At the AM05+U level, kutnohorite CaMnC2O6 shows a hole effective mass (harmonic mean over directions) of 2.321 mₑ and a max. atomic spin moment m_s of 4.634 μB. According to DFT (LDA), trigonal Sn2C3Si3 (space group P3m1) has a formation energy from the elements of 0.36 eV per atom. At the DFT (r2SCAN) level, trigonal ordered Sn0.3125Ge0.6875 (space group P3m1) shows a V/N of 26.5 Å^3/atom. According to DFT (PBEsol), orthorhombic ZrVSiGe (space group Pmm2) (at a pressure of 2.5 GPa) has a density of states within about 0.2 eV of the Fermi energy of 0.542 states/eV per atom. According to PET-MAD-S 1.6 (machine-learned potential), CrSi2 (space group P6422) (+1.2% uniaxial strain along [0001]) has a V/N of 11.7 Å^3/atom. When unstrained CrSi2 (P6422) is measured, the volume is 12.02 Å³/atom (diffraction). According to DFT (PBEsol), PbZrO3 (space group P4mm) (remark: without LO-TO splitting) has a maximum zone-center phonon frequency (no LO-TO splitting) of 554 cm-1. At the PET-OMat-S (machine-learned potential) level, CoPt3Cu2 (space group P3m1) (-1.5% biaxial strain in the (11-20) plane) shows a strain energy of 6.720 meV/atom and an average in-plane stress (tensile positive) of -5.250 GPa. At the DFT (LDA) level, monoclinic ordered Ge0.5Si0.5O2 (space group Cc) (biaxially strained by -2.4% in the (001) plane) shows an electron band mass of 0.62 mₑ. At the hybrid DFT (HSE06) level, cubic Tl3PBr6 (space group Fm-3m) (at a pressure of 1 GPa) shows a calculated E_g^dir of 0.801 eV. At the DFT (LDA) level, Ni2P2S3Se3 (space group R3) shows a max. atomic spin moment m_s of 0.931 μB. According to LAK, cubic Bi2Sn2O7 (space group Fd-3m) (constrained to the Bi2Ru2O7 lattice) has an electron band mass of 0.40 mₑ. At the PET-OMat-S (machine-learned potential) level, rhombohedral Ga2NTe (space group R-3m) (remark: without LO-TO splitting) shows a maximum zone-center phonon frequency (no LO-TO splitting) of 219 cm-1. At the SevenNet-0 (machine-learned potential) level, orthorhombic Ir2NiCuAl4 (space group Cmmm) (remark: doubtful: it relaxed to a cell whose proportions differ from the given one's by over 8%) shows a formation energy from the elements of -0.74 eV per atom. According to DFT (PBEsol), bct Sn (space group I4/mmm) (-1.2% biaxial strain in the (110) plane) (remark: doubtful) has a strain energy of 1.641 meV/atom. At the PBE+D3 level, trigonal Ga3AlN3P (space group P3m1) (sheared by +1.5% between the [11-20] and [1-100] axes) shows a density of states within about 0.4 eV of the Fermi energy of 0.059 states/eV per atom. According to DFT (PBE), monoclinic MnFe4Pd11 (space group Cm) has a V/N of 14.7 Å^3/atom. At the DFT (r2SCAN) level, tetragonal CaGeSn2O6 (space group P4/mmm) shows a mass density of 5.702 g/cc, a mean nearest-neighbor separation of 2.174 Å, an a of 4.020 Å, a c lattice constant of 8.041 Å and a mean Ge-site bond distance (CN = 12) of 2.856 Å. According to PET-OMat-S (machine-learned potential), tetragonal PdCuAl4 (space group P4/mmm) has a V/N of 17.0 Å^3/atom. According to DFT (PBEsol), GaAl2 (space group C2/c) has a density of states within about 0.2 eV of the Fermi energy of 0.380 states/eV per atom. At the r2SCAN+rVV10 level, rutile VO2 (+2% [001] uniaxial strain, lateral dimensions fixed) shows a magnetic moment per atom of 0.33 μ_B/atom. At the MACE-MPA-0 (machine-learned potential) level, rhombohedral ordered SnTe1.5S0.5 (space group R-3m) shows a V/N of 31.5 Å^3/atom. According to DFT (r2SCAN), Nb2TiWO8 (space group Cm) has a minimum first-shell distance around Ti of 1.831 Å and a first-shell Ti bond distance (max.) of 2.274 Å. According to DFT (PBEsol), tetragonal HfWO5 (space group I4mm) has a calculated VBM–CBM gap of 1.47 eV. According to PBE+U, trigonal Sr5Co2V3O14 (space group P-3m1) has a formation energy from the elements of -2.69 eV per atom. According to DFT (PBE), orthorhombic Co4Pt2TiNiAl8 (space group Imm2) (biaxially strained by +1% in the (001) plane) has a first-shell Ni bond distance (max.) of 2.831 Å and an out-of-plane strain normal to (001) of -0.920 %. At the DFT (PBEsol) level, TaTi3Si3Ge (space group Pmm2) shows a formation energy from the elements of -0.51 eV per atom. According to DFT (PBEsol), orthorhombic Hf2ZrWN4 (space group Cmmm) has a formation energy from the elements of -1.44 eV per atom. At the DFT (r2SCAN) level, tetragonal RuIn3 (space group P4_2/mnm) shows an a of 7.030 Å, a c lattice constant of 7.307 Å, a mass density of 8.195 g/cc, a mean nearest-neighbor separation of 2.672 Å, a minimum first-shell distance around Ru of 2.655 Å and a first-shell Ru bond distance (max.) of 3.102 Å. When it is measured, a = 6.995, c = 7.236 Å (powder X-ray diffraction). At the DFT (PBE) level, a freestanding sheet of La2O2In2Se3S (constrained to the La2O2Bi2Se3S lattice) shows a mean nearest-neighbor separation of 2.560 Å, a geometric thickness (center to center of the outermost atoms) of 11.85 Å and a d_avg (In site to first-shell neighbours) of 2.836 Å. According to DFT (PBE), tetragonal Sr2RuNbO6 (space group P4/mmm) (under uniaxial strain of +1% in the [110] direction) has a density of states within about 0.2 eV of the Fermi energy of 0.247 states/eV per atom, a max. atomic spin moment m_s of 0.885 μB, a strain energy of 0.718 meV/atom and a uniaxial stress (+ tensile, − compressive) of 1.975 GPa. According to DFT (r2SCAN), orthorhombic PbBi2RuO6 (space group Pmm2) (at a pressure of 12 GPa) has a calculated VBM–CBM gap of 0.00 eV. At the HSE06@PBE level, 1T-HfSe2 (space group P-3m1) (under uniaxial strain of +0.8% in the [11-20] direction) shows a calculated VBM–CBM gap of 1.02 eV. In experiments on unstrained HfSe2 (CdI2 type, P-3m1), the band gap is 1.13 eV (indirect, optical absorption).